First-principles data

Q: What does DFT-r2SCAN give for orthorhombic AlAsIn3P3 (Amm2) (+1.2% biaxial strain in the (010) plane)?
A: The E_strain is 3.120 meV atom⁻¹ and the avg. in-plane stress (+ = tension) is 1.650 GPa.

Q: What does PET-MAD-S 1.6 (machine-learned potential) give for hexagonal CoSiTi (P-62m) (+2.4% uniaxial strain along [11-20], other dimensions held)?
A: The E_strain is 6.185 meV atom⁻¹ and the tension-positive uniaxial stress is 6.404 GPa.

Q: What does DFT-r2SCAN give for trigonal Ga5In3P8 (P3m1)?
A: The volume is 22.3 Å³/atom.

Q: What does vdW-DF-cx give for monoclinic La3O8Y (Cm)?
A: The calculated bandgap energy is 2.54 eV.

Q: What does DFT-PBEsol give for rhombohedral Au3Bi2CsRb2 (R-3m)?
A: The m_e* is 0.23 m_0.

Task: estimate the DFT-PBEsol result for tetragonal Hf2Mo3Ta (P4mm) (remark: without LO-TO splitting).
Answer: highest optical phonon frequency at Γ 262 1/cm

Task: estimate the DFT-r2SCAN result for orthorhombic WO3 (tungstic oxide) (Pbcm).
Answer: volume 14.0 Å³/atom
In the lab, WO3 (P21/c) shows a volume of 13.22 Å³/atom (diffraction).

Task: estimate the AM05 result for monoclinic Al4As4GaInP2 (Cm).
Answer: calculated E_g (direct) 1.483 eV

Q: What does rVV10 give for orthorhombic HgSeSnTe (Pmc2_1)?
A: The formation energy is -0.18 eV/atom.

Task: estimate the SevenNet-l3i5 (machine-learned potential) result for hexagonal O3PdSr (P6_322).
Answer: VRH shear modulus G 37.28 GPa, Young's modulus E in the Hill approximation 97.34 GPa, c11 105.1 GPa, c12 52.89 GPa, c13 57.23 GPa and c33 263.0 GPa

Task: estimate the r²SCAN+rVV10 result for tetragonal FeNi2RuY4 (I4/mmm).
Answer: N(E) within ~0.2 eV of E_F 0.392 states/eV per atom

Q: What does DFT-PBEsol give for WMoO4 (Cmmm) (-2.25% uniaxial strain along [001], other dimensions held) (remark: doubtful)?
A: The E_strain is 8.779 meV atom⁻¹.